Calculated properties

cubic NaAu2Bi intermetallic (space group Fm-3m, cubic)
functional: DFT-r2SCAN
cell volume per atom: 21.7 Å3/atom

Y5Ru2 (space group C2/c)
functional: DFT-r2SCAN
cell volume per atom: 26.1 Å3/atom

K2NiF4 (space group I4/mmm)
functional: r2SCAN+U
cell volume per atom: 15.0 Å3/atom
experiment: volume 15.06 Å³/atom (diffraction)

tetragonal rubidium palladium hydride (RbPdH2) (space group P4/mmm, tetragonal)
functional: r2SCAN+rVV10
cell volume per atom: 15.1 Å3/atom

MgP2O6 (space group C2/c)
functional: DFT-r2SCAN
cell volume per atom: 11.3 Å3/atom

aragonite-type lead carbonate
functional: DFT-r2SCAN
cell volume per atom: 13.5 Å3/atom
experiment: volume 13.54 Å³/atom (diffraction)

orthorhombic sodium barium osmium hydride (NaBaOsH7) (space group C222_1, orthorhombic)
functional: DFT-PBEsol
cell volume per atom: 12.3 Å3/atom

hexagonal potassium palladium silicide (KPd3Si2) (space group P6/mmm, hexagonal)
functional: DFT-r2SCAN
cell volume per atom: 18.1 Å3/atom

Li7Mn2O6F3 (space group C2/m)
functional: r2SCAN+U
cell volume per atom: 8.1 Å3/atom

Hg2Si2O5 (space group C2)
functional: DFT-r2SCAN
cell volume per atom: 16.7 Å3/atom

orthorhombic perovskite calcium hafnium sulfide
functional: DFT-r2SCAN
cell volume per atom: 21.9 Å3/atom

CaBrCl (space group Pca21)
functional: r2SCAN+rVV10
cell volume per atom: 26.5 Å3/atom

ZnAlSbSe (space group Pmn21)
functional: DFT-HSE06
cell volume per atom: 26.2 Å3/atom

cubic La3BiO4F4 (space group P-43m, cubic)
functional: DFT-r2SCAN
cell volume per atom: 15.7 Å3/atom

monoclinic cesium metaarsenite (space group C2/m, monoclinic)
functional: r2SCAN+rVV10
cell volume per atom: 24.6 Å3/atom

LiRuPdGe (space group Pnma)
functional: DFT-r2SCAN
cell volume per atom: 13.0 Å3/atom

hexagonal LaCuSn intermetallic (space group P6_3/mmc, hexagonal)
functional: DFT-r2SCAN
cell volume per atom: 25.2 Å3/atom

orthorhombic hafnium tantalum boride (HfTaB4) (space group Immm, orthorhombic)
functional: DFT-PBEsol
cell volume per atom: 9.3 Å3/atom

cubic nickel cadmium nitride (Ni3CdN) (space group Pm-3m, cubic)
functional: DFT-r2SCAN
cell volume per atom: 11.1 Å3/atom
experiment: volume 11.40 Å³/atom (diffraction)

PdO2 (space group Pnnm)
functional: r2SCAN+rVV10
cell volume per atom: 10.3 Å3/atom

trigonal TaB2Se4 (space group P3m1, trigonal)
functional: DFT-PBE
cell volume per atom: 21.1 Å3/atom

monoclinic strontium platinum iodide (SrPtI6) (space group C2/c, monoclinic)
functional: r2SCAN+rVV10
cell volume per atom: 37.1 Å3/atom

cubic tetraarsenic hexoxide
functional: DFT-r2SCAN
cell volume per atom: 17.6 Å3/atom
experiment: volume 16.98 Å³/atom (diffraction)

monoclinic potassium strontium zinc oxide (K2SrZn2O4) (space group C2/m, monoclinic)
functional: DFT-r2SCAN
cell volume per atom: 16.9 Å3/atom